ordered SnZr₀.₅Ti₀.₅O₃ in P4mm was studied in GGA-PBE, where its wavenumber of the lowest-lying optical phonon at the Brillouin zone centre (negative if imaginary) equals -51.60 cm-1.
TiNiSi₄ in F222 (P = 20 GPa) was studied in PET-MAD-S 1.6 (machine-learned potential), where its cell volume per atom equals 11.6 Å³/atom.
Experimentally, Ag2O (Pn-3m) has a volume of 17.50 Å³/atom (diffraction). cubic Ag2O in Pn-3m was studied in PET-OMAD-S (machine-learned potential), where its cell volume per atom equals 17.4 Å³/atom.
Within r²SCAN, Fe₇Si₄ in P-6m2 (remark: doubtful) is found to have a heat of formation of -0.13 eV per atom.